Calculated properties

PtSi$_3$P$_2$ (P1, #1) / r2SCAN / lattice thermal conductivity in its best direction at 300 K by the Boltzmann equation in r2SCAN: 30.14 W/(m K)
cubic CaSiF6 (Fm-3m, cubic) / r2SCAN / density: 2.49 g/cm³ / energy above competing phases: 5 meV/atom / cohesive energy: 5.24 eV/atom; vs observed: CaSiF6 (tetragonal): density 2.662 g/cm³
CrLi$_4$Cl$_6$F (R3m, #160) / r2SCAN+U / shear modulus: 11 GPa / Young's modulus: 28 GPa
La$_2$MgTiO$_6$ (lanthanum magnesium titanate) (P2$_1$/c, #14) / AMSET without the carriers' screening of phonons (r2SCAN's bands fitted to HSE06's, with spin-orbit coupling) / mobility of holes at 300 K by AMSET: 9 cm²/(V s) / peak power factor with holes at 300 K by AMSET: 4.0 μW/(cm K²) / Seebeck coefficient with 10¹⁹ holes per cm³ at 300 K by AMSET: 374 μV/K / peak figure of merit with holes at 300 K for an assumed lattice: 0.11 / mobility of holes at 300 K by AMSET along the second-best axis: 6 cm²/(V s) / rate at which polar phonons scatter holes in the pure crystal at 300 K: 85.9 per ps
CuBe2GaS4 (I-4) / r2SCAN / bulk modulus: 93 GPa
Pr2CuBi4 (P-4m2) / r2SCAN+rVV10 / energy of formation: -0.70 eV/atom
AlCdCuTe$_3$ (Cm, #8) / HSE06 / lattice thermal conductivity in its best direction at 300 K by the Boltzmann equation in HSE06: 5.87 W/(m K)
CrIn$_3$O$_6$ (R$\bar{3}$, #148) / Boltzmann equation in r2SCAN / share of the lattice thermal conductivity that is tunnelling between modes at 300 K by the Boltzmann equation in r2SCAN: 3.00 % / mean width of the phonons, as a share of their frequency, at 300 K by the Boltzmann equation in r2SCAN: 1.41 %
NdSeF (P4/nmm, #129) / r2SCAN+D4 / density: 6.94 g/cm³ / energy above competing phases: -14 meV/atom
CaCu5-type Ni$_5$Y / r2SCAN / bulk modulus: 164 GPa
BiMnO3 (Pnma) / r2SCAN+U / volume: 12.1 Å³/atom
monazite-type terbium(III) phosphate / r2SCAN / volume: 11.4 Å³/atom; vs observed: TbPO4 (I41/amd): volume 12.13 Å³/atom (diffraction)
Fe$_2$Ba$_4$S$_4$I$_5$ (I4/m, #87) / r2SCAN / largest atomic moment: 3.22 μB / magnetisation: 0.00 T / lead of parallel spins over the best other order: -317 meV per magnetic atom
Ni$_2$La$_2$O$_5$ (C2/c, #15) / r2SCAN+U / volume: 12.7 Å³/atom
GaZnAgSe$_3$ (C222$_1$, #20), temperature: 600, bands: hse06, carriers: electrons, doping: 19 / AMSET without the carriers' screening of phonons (r2SCAN's bands fitted to HSE06's, with spin-orbit coupling) / Seebeck coefficient with 10¹⁹ electrons per cm³ at 600 K by AMSET: -148 μV/K
Sc$_4$C$_2$As (Cmcm, #63) / r2SCAN / transmittance of daylight through a film 10 nm thick: 34 % / plasmonic quality −ε1/ε2 at 633 nm: 0.00 / reflectance at 633 nm: 40 % / contrast of the reflectance between polarisations at 633 nm: 8 points / mean ε2 of the transitions between bands from 800 to 2500 nm: 12.1 / mean absorption of a small sphere in water from 700 to 1350 nm: 4.0 μm² per μm³
Zn3BeS4 (I-42m), temperature: 300 / HSE06 / lattice thermal conductivity along c at 300 K by the Boltzmann equation in HSE06: 19.72 W/(m K)
LaMgGa (P-62m), (11-21) surface / PBEsol / surface energy: 1.02 J/m2
Mn$_3$Ca$_2$O$_8$ (C2/m, #12), temperature: 300 / Boltzmann equation in PET-OMat, on a structure that the potential relaxed and DFT didn't / share of the lattice thermal conductivity that is tunnelling between modes at 300 K by the Boltzmann equation in a learned potential: 2.35 % / share of the heat-carrying phonons' scattering that is by four-phonon collisions at 300 K by the Boltzmann equation in a learned potential: 2.9 % / free path beyond which half of the heat is carried at 300 K by the Boltzmann equation in a learned potential: 47.2 nm / lattice thermal conductivity along a at 300 K by the Boltzmann equation in a learned potential: 9.51 W/(m K) / lattice thermal conductivity along b at 300 K by the Boltzmann equation in a learned potential: 15.14 W/(m K) / lattice thermal conductivity along c at 300 K by the Boltzmann equation in a learned potential: 16.01 W/(m K)
Sc$_2$Ba$_2$O$_5$ (Ima2, #46) / HSE06 / computed least direct gap: 4.21 eV / computed band gap with spin-orbit coupling: 4.20 eV
InNaTe$_2$ (I4/mcm, #140) / r2SCAN / volume: 31.8 Å³/atom; vs observed: volume 31.53 Å³/atom (diffraction)
BeK$_4$As$_2$ (R$\bar{3}$m, #166) / r2SCAN+rVV10 / shear modulus: 8 GPa / Young's modulus: 21 GPa
InSiS$_3$ (P$\bar{3}$1m, #162) / r2SCAN / electronic permittivity: 6.25
GaAsO$_4$ (gallium(III) arsenate) (C222$_1$, #20) / r2SCAN / energy of formation: -1.64 eV/atom; vs observed: GaAsO4 (P3121): formation enthalpy -240.6 kcal/mol, or -1.739 eV/atom (298 K)
ordered ZrSe$_{1.5}$S$_{1.5}$ (Pm, #6) / r2SCAN+rVV10 (remark: without LO-TO splitting) / top optical phonon: 419 cm-1
AlB$_2$ (aluminium diboride) (P6/mmm, #191) / r2SCAN+rVV10 / shear modulus: 128 GPa / Young's modulus: 315 GPa; vs observed: Young's modulus 412 GPa
VGaF$_6$ (R$\bar{3}$, #148) / r2SCAN+U (remark: the magnetic order is undecided) / net moment: 0.25 μB/atom
(001) SnLi$_2$Se$_3$ surface (Cc, #9) / r2SCAN / surface energy: 0.45 J/m2
Zr$_4$YO$_9$ (P1, #1) / HSE06 with independent particles / electronic permittivity by independent particles on HSE06's bands: 5.55 / absorption coefficient at 193 nm on HSE06's bands: 16.18 per μm
ErCs$_3$O$_3$ (C2/m, #12) / HSE06 (remark: 4f levels left out) / computed band gap: 3.72 eV
W$_2$Y$_2$O$_7$ (R3m, #160) / r2SCAN, from the optical spectrum / plasma energy of the free electrons: 1.10 eV
(10$\bar{1}$3) ordered TbTe$_{0.25}$S$_{0.75}$ surface (P6$_3$/mmc, #194) / r2SCAN+rVV10 / surface energy: 1.20 J/m2